DFT results

Calculations on Mg2ZnO3 (P-3m1) (-1.5% uniaxial strain along [0001]) with PET-OMat-S (machine-learned potential) yield a V/N of 9.7 Å³ per atom.

With DFT (PBEsol), we obtain for TaBiBa2O6 (P4/mmm) a V/N of 15.6 Å³ per atom.

Calculations on AlGa2As3 (Cc) with PET-OMat-S (machine-learned potential) yield a V/N of 23.7 Å³ per atom.

Calculations on Au2Hf (I4/mmm) (pressure: 4 GPa) with MACE-MPA-0 (machine-learned potential) yield a V/N of 18.2 Å³ per atom.

Calculations on Sb2Te3 (R-3m) with PBE+D3(BJ) yield a V/N of 31.5 Å³ per atom. Measurements on it find a volume of 31.24 Å³/atom (diffraction).

With DFT (PBEsol), we obtain for alpha-tellurium dioxide (P4_12_12) a V/N of 14.4 Å³ per atom. As measured, TeO2 (P41212) has a volume of 14.70 Å³/atom (diffraction).

With PET-OMAD-S (machine-learned potential), we obtain for VMoTa2C4 (R-3m) ((0001) in-plane biaxial strain of +1%) a V/N of 10.3 Å³ per atom.

Calculations on GaIn3P4 (P-43m) (-3% strain applied along the [110] axis) with MACE-MPA-0+D3(BJ) (machine-learned potential) yield a V/N of 24.2 Å³ per atom.

With DFT-LDA, we obtain for Sb4S3Te3 (Immm) (at 8 GPa) a V/N of 22.9 Å³ per atom.

With r2SCAN meta-GGA, we obtain for WGeSi (Ibam) (+2.4% strain applied along the [010] axis) a V/N of 14.5 Å³ per atom.

Calculations on zirconium silicate (F-43m) with DFT (PBE) yield a V/N of 23.8 Å³ per atom. Experimentally, ZrSiO4 (I41/amd) has a volume of 10.99 Å³/atom (diffraction).

Calculations on manganese(II) iodide (C2/m) with DFT-LDA yield a V/N of 30.9 Å³ per atom.

With SevenNet-0 (machine-learned potential), we obtain for NiCr2O4 (Fd-3m) a V/N of 10.9 Å³ per atom. As measured, NiCr2O4 (Fd-3m) has a volume of 10.24 Å³/atom (302 K, diffraction).

With BLYP, we obtain for Sr3AsSb (Pm-3m) (at 1 GPa) a V/N of 40.1 Å³ per atom.

With DFT (PBEsol), we obtain for B1 indium nitride a V/N of 12.5 Å³ per atom. In the lab, InN (P63mc) shows a volume of 15.39 Å³/atom (diffraction).

With DFT (PBE), we obtain for GaY3N4 (P3m1) (pressure: 8 GPa) a V/N of 15.3 Å³ per atom.

Calculations on Sr3TiMoO7 (I4mm) with PET-OMat-S (machine-learned potential) yield a V/N of 13.8 Å³ per atom.

With MACE-MPA-0+D3(BJ) (machine-learned potential), we obtain for PbSi7C8 (P3m1) (pressure: 8 GPa) a V/N of 10.9 Å³ per atom.

With PET-OMat-S (machine-learned potential), we obtain for TaNbMoP3 (P3m1) a V/N of 15.5 Å³ per atom.

Calculations on PtFeNi6 (Fm-3m) (-1.5% biaxial strain in the (001) plane) with DFT (PBEsol) yield a V/N of 11.0 Å³ per atom.

Calculations on CSi5 (P-6m2) with GFN1-xTB (tight binding) yield a V/N of 18.3 Å³ per atom.

Calculations on In2Sc2GaYN6 (C2) (pressure: 2 GPa) with DFT (PBE) yield a V/N of 12.3 Å³ per atom.

With PET-OMAD-S (machine-learned potential), we obtain for Mo4ZrHfN6 (P312) a V/N of 10.4 Å³ per atom.

Calculations on NiTiSi2 (P4/mmm) (+3% strain applied along the [001] axis) with DFT (PBEsol) yield a V/N of 12.6 Å³ per atom.